First-principles data

DFT-LDA predicts that TiReS3Te (P3m1) has a density of states within about 0.2 eV of the Fermi energy of 0.827 states/eV per atom.
DFT (PBEsol) gives nickeline (NiAs) (P63/mmc) (on the lattice of MnAs) a density of states within about 0.2 eV of the Fermi energy of 0.563 states/eV per atom, a ⟨vF⟩ of 5.698 10⁵ m/s and a maximum spin magnetic moment on a single atom of 0.000 μ_B.
r2SCAN meta-GGA predicts that titanium tungsten carbide (Ti4WC5) (R-3m, No. 166) has a density of states within about 0.2 eV of the Fermi energy of 0.221 states/eV per atom.
optB88-vdW predicts that TaSiC2 (P63mc, No. 186) has a density of states within about 0.2 eV of the Fermi energy of 0.349 states/eV per atom.
DFT (PBEsol) predicts that Mn (Im-3m, No. 229) (at 6 GPa) has a density of states within about 0.2 eV of the Fermi energy of 1.963 states/eV per atom and a spin polarisation in the vicinity of the Fermi level of 32.19 %.
r2SCAN meta-GGA gives ZrHfCN (Cm) a density of states within about 0.2 eV of the Fermi energy of 0.225 states/eV per atom.
DFT (PBE) gives lanthanum iron oxide (LaFeO3) (R-3c, No. 167) a density of states within about 0.2 eV of the Fermi energy of 0.515 states/eV per atom, a spin polarisation in the vicinity of the Fermi level of -54.67 % and a maximum spin magnetic moment on a single atom of 2.709 μ_B. In experiments on LaFeO3 (Pnma), the ordered moment is 4.65 μB (for Fe, 43 K, neutron powder diffraction).
PW91 predicts that hafnium tungsten oxide (HfWO4) (P4/mmm, No. 123) has a density of states within about 0.2 eV of the Fermi energy of 0.745 states/eV per atom.
r2SCAN meta-GGA predicts that the Hf-Fe compound HfFe2 (Fd-3m, No. 227) (spins alternating (001) planes) has a density of states within about 0.2 eV of the Fermi energy of 0.992 states/eV per atom and a maximum spin magnetic moment on a single atom of 1.558 μ_B.
rSCAN predicts that V2O2Se (I41md, No. 109) (at 4.5 GPa) has a density of states within about 0.2 eV of the Fermi energy of 0.610 states/eV per atom, a spin polarisation in the vicinity of the Fermi level of 67.41 % and a maximum spin magnetic moment on a single atom of 1.552 μ_B.
DFT-LDA gives the Sr-Ir compound SrIr2 (Fd-3m, No. 227) a density of states within about 0.2 eV of the Fermi energy of 1.096 states/eV per atom.
rVV10 gives indium niobium zirconium hydride (InNbZr2H6) (Amm2, No. 38) (at 1.5 GPa) a density of states within about 0.2 eV of the Fermi energy of 0.420 states/eV per atom.
DFT (PBE) gives zinc tin oxide (ZnSnO3) (Cm, No. 8) (remark: doubtful) a density of states within about 0.2 eV of the Fermi energy of 0.047 states/eV per atom.
DFT (PBEsol) gives ordered TiSi0.5Ge0.5 (Pmmm, No. 47) a density of states within about 0.2 eV of the Fermi energy of 0.580 states/eV per atom.
DFT (PBE) predicts that WTa2GeSi4 (Pmm2, No. 25) has a density of states within about 0.2 eV of the Fermi energy of 0.494 states/eV per atom.
DFT (PBE) predicts that barium aluminum tin oxide (BaAl2SnO6) (P4/mmm, No. 123) has a density of states within about 0.2 eV of the Fermi energy of 0.238 states/eV per atom.
r2SCAN meta-GGA predicts that Ru (-1% biaxial strain in the (0001) plane) has a density of states within about 0.2 eV of the Fermi energy of 0.767 states/eV per atom and a ⟨vF⟩ of 6.904 10⁵ m/s.
DFT (PBE) predicts that V2SiC (P4/mmm, No. 123) has a density of states within about 0.2 eV of the Fermi energy of 0.760 states/eV per atom, a ⟨vF⟩ of 3.567 10⁵ m/s, a polycrystalline shear modulus in the Voigt-Reuss-Hill approximation of 88.96 GPa, a VRH Young's modulus of 230.5 GPa, a c11 of 319.7 GPa and a c12 of 172.8 GPa.
DFT-LDA predicts that scandium yttrium nitride (Sc2YN3) (P-3m1, No. 164) has a density of states within about 0.2 eV of the Fermi energy of 0.028 states/eV per atom.
DFT-LDA gives ordered CuS0.8Se0.2 (R3m, No. 160) a density of states within about 0.2 eV of the Fermi energy of 0.828 states/eV per atom.
DFT (PBE) predicts that ordered Ta0.5Nb0.5C (R-3m, No. 166) has a density of states within about 0.2 eV of the Fermi energy of 0.322 states/eV per atom and a ⟨vF⟩ of 7.694 10⁵ m/s.
DFT (PBEsol) gives NaCl-type CdTe a density of states within about 0.2 eV of the Fermi energy of 0.449 states/eV per atom and a ⟨vF⟩ of 5.568 10⁵ m/s.
r2SCAN meta-GGA gives gallium phosphide (GaP) (P-6m2, No. 187) a density of states within about 0.2 eV of the Fermi energy of 0.334 states/eV per atom, a ⟨vF⟩ of 11.52 10⁵ m/s and a total energy per atom referenced to the wurtzite (B4) structure of 625.8 meV per atom.
DFT-LDA gives Cu2NF (P-4m2, No. 115) (+2.4% uniaxial strain along [110]) a density of states within about 0.2 eV of the Fermi energy of 0.330 states/eV per atom and a ⟨vF⟩ of 3.495 10⁵ m/s.